W2MoS6 [Cm], +2.4% biaxial strain in the (001) plane, other dimensions held
functional: PBE+D3(BJ)
remark: doubtful
effective mass of electrons: 0.58 m₀

CoNi2Si6 [P-3m1, #164], -0.75% biaxial strain in the (0001) plane
functional: revPBE
atomic volume: 13 Å³/atom

Li2O3 [C2/m, #12]
functional: DFT-PBE
ρ: 2.140 g/cm³
mean nearest-neighbor separation: 1.634 angstrom
unit-cell edge length a: 4.133 angstrom
b lattice parameter: 16.62 angstrom
unit-cell parameter c: 3.210 angstrom
∠(a, c) of the conventional cell: 119.4 degrees

ZnTe [F-43m], -0.8% uniaxial strain along [001]
functional: RPBE
atomic volume: 30 Å³/atom
expt.: unstrained ZnTe (F-43m): volume = 28.22 Å³/atom (diffraction)